Simulation summary

silver sodium vanadium fluoride AgNaVF6 (F-43m, #216)
functional: HSE06 hybrid DFT
net magnetization: 0.1 μB per atom

chromium nitride CrN (I4/mmm, #139), ε_biax = +2% in the (110) plane
functional: MVS
calculated band gap: 0.0 eV

Rb2LiNF6 (Fm-3m, #225)
functional: HSE06 hybrid DFT
cell volume per atom: 13 A^3/atom

RaAs2O6 (P-31m), +2.4% uniaxial strain along [1-100]
functional: HSE06 hybrid DFT
average strain perpendicular to the loading direction: -0.692 %

gold copper gallium sulfide AuCu2GaS4 (I-42m, #121)
functional: PET-OMat-S (machine-learned potential)
cell volume per atom: 20 A^3/atom

Nb-Ru-Co compound Nb2RuCo3 (R-3m, #166), ε_biax = -1.5% in the (0001) plane
functional: MACE-MPA-0 (machine-learned potential)
strain-induced change in total energy: 6.878 meV/atom
mean in-plane normal stress in the tension-positive convention: -5.537 GPa

SnGe5S6 (P2/m, #10)
functional: r2SCAN meta-GGA
formation energy per atom: -0.2 eV per atom

PbZrO3 (Pbam), +3% biaxial strain in the (001) plane
functional: HSE06 hybrid DFT
length of lattice vector a: 6.095 Å
b lattice parameter: 12.15 Å
c-axis length: 8.062 Å
D_calc: 7.710 g/cm^3
average nearest-neighbor distance ⟨d_NN⟩: 2.131 Å
d_min(Zr–first shell): 2.025 Å
expt.: PbZrO3 (Pbam): a = 5.878, b = 11.783, c = 8.228 Å (powder, 295 K, neutron diffraction, on the paper's own axes); unstrained PbZrO3 (Pbam): density = 8.3 g/cm³

Co-Sn compound Co4Sn (R-3m, #166)
functional: PBEsol+SOC
D(E) averaged from about 0.2 eV below to about 0.2 eV above E_F: 1.287 states/eV per atom
largest atomic spin magnetic moment: 1.797 μB
maximum absolute m_orb over all atomic sites: 0.098 μB

Sc3Au4 (I4/mmm)
functional: r2SCAN meta-GGA
D(E) averaged from about 0.2 eV below to about 0.2 eV above E_F: 0.787 states/eV per atom
G_VRH: 42.36 GPa
E_VRH: 112.1 GPa
elastic stiffness constant C11: 142.0 GPa
elastic stiffness constant C12: 97.22 GPa
elastic stiffness constant C13: 76.64 GPa

Ga2CS (I-42d, #122)
functional: r2SCAN meta-GGA
formation energy per atom: -0.3 eV per atom

Li3AsSe4 (P-43m)
functional: HSE06 hybrid DFT
calculated E_g^dir: 1.244 eV